Rb3BS3 (P21/c): theory against experiment

### Volume
| source | value | notes |
|---|---|---|
| r2SCAN meta-GGA | 30.21 Å³/atom | calculated |
| r²SCAN+rVV10 | 29.04 Å³/atom | calculated |
| measured | 29.69 Å³/atom | diffraction |